First-principles data

TiSi (space group Cmmm) (+2% uniaxial strain along [010], other dimensions held) was studied in PBE (remark: without LO-TO splitting), where its highest zone-center phonon equals 343 cm⁻¹.
Within PBEsol, S (space group P3121, #152) (remark: without LO-TO splitting) is found to have a highest zone-center phonon of 472 cm⁻¹. Measurements on S (Fddd) find a highest zone-centre phonon of 476.8 cm⁻¹ (vibrational spectroscopy below 20 K).